Simulation summary

1. B1 hafnium nitride, (001) in-plane biaxial strain of +2.4%, no out-of-plane cell relaxation: TPSS calculated bandgap energy 0.00 eV; vs expt.: unstrained HfN (Fm-3m): band gap = 0 eV (a metal, no gap)
2. ZrNiSi2 (P4/mmm, No. 123), lattice fixed to that of TiNiSi2: revPBE calculated bandgap energy 0.00 eV
3. tungsten disulfide (P63/mmc, No. 194), under biaxial strain of +1.5% in the (0001) plane: HSE06@PBE calculated bandgap energy 1.32 eV; vs expt.: unstrained WS2 (2H, P63/mmc): band gap = 1.35 eV (single crystal, 300 K, indirect, optical absorption)
4. MgCoO2 (Pmc21): PBEsol (remark: doubtful) calculated bandgap energy 0.35 eV
5. Ba3ZrTi2O9 (Pmm2, No. 25), uniaxial strain ε = -2% along [001]: HSE06 calculated bandgap energy 3.61 eV
6. 2H-WSe2 (P63/mmc), at 3 GPa: GW (G0W0@PBE) calculated bandgap energy 1.03 eV; vs expt.: WSe2 (P63/mmc): band gap = 1.2 eV (n-type)
7. ordered Sn0.25Ge0.75Se0.5S0.5 (Pm, No. 6), under biaxial strain of +3% in the (001) plane: GW (G0W0@PBE) calculated bandgap energy 1.36 eV
8. beryllium chloride (P-3m1, No. 164), uniaxial strain ε = -1.6% along [1-100]: GW (G0W0@PBE) calculated bandgap energy 7.93 eV
9. ScGaBiAlO6 (R3, No. 146): r²SCAN0 calculated bandgap energy 5.27 eV
10. PbBr2, sheet, +2.4% biaxial strain in its plane: HSE06@PBE calculated bandgap energy 3.42 eV
11. YSc2AlN4 (P4mm, No. 99): PBE calculated bandgap energy 0.43 eV
12. CPb2O6 (C2): HSE06@PBE calculated bandgap energy 1.26 eV
13. NaLaPb2O6 (I-42m): r2SCAN calculated bandgap energy 0.37 eV
14. LiNbS3 (R-3, No. 148), uniaxial strain ε = +0.75% along [1-100]: HSE06@PBE calculated bandgap energy 1.88 eV
15. titanium monosilicide (Cmmm, No. 65), under biaxial strain of +4.5% in the (001) plane: optB88-vdW calculated bandgap energy 0.00 eV; vs expt.: unstrained TiSi (Pnma): band gap = 0 eV (metallic, no gap)
16. ordered FeS0.5Se0.5 (P4mm, No. 99): HSE06 (remark: doubtful) calculated bandgap energy 0.00 eV
17. Na3Cl2I (P-6m2, No. 187): WC calculated bandgap energy 2.56 eV
18. cubic diamond (carbon), under biaxial strain of -1.5% in the (001) plane: GW (G0W0@PBE) calculated bandgap energy 5.35 eV; vs expt.: unstrained C (diamond, Fd-3m): band gap = 5.47 eV (300 K)
19. ordered Ti2In0.5Al0.5O (P-6m2, No. 187), (10-10) in-plane biaxial strain of +1.6%, no out-of-plane cell relaxation: PBEsol+U calculated bandgap energy 0.00 eV
20. orthorhombic perovskite strontium hafnate (Pnma, No. 62): PBE0@PBE calculated bandgap energy 6.79 eV; vs expt.: SrHfO3 (Pnma): band gap = 6.1 eV (film, spectroscopic ellipsometry)
21. W2Mo2Se3Te5 (Pm), -0.75% biaxial strain in the (001) plane: r²SCAN+rVV10 calculated bandgap energy 0.00 eV
22. LaFeSi (P4/nmm), +1% uniaxial strain along [110], other dimensions held: PBEsol calculated bandgap energy 0.00 eV
23. Sb2S3 (R-3m), +1.5% biaxial strain in the (0001) plane, other dimensions held: r²SCAN+D4 calculated bandgap energy 0.54 eV; vs expt.: unstrained Sb2S3 (antimonite, Pnma): band gap = 1.7 eV
24. Si3Ge2C3 (Cmm2, No. 35), under biaxial strain of +0.75% in the (001) plane: GFN1-xTB (tight binding) calculated bandgap energy 0.38 eV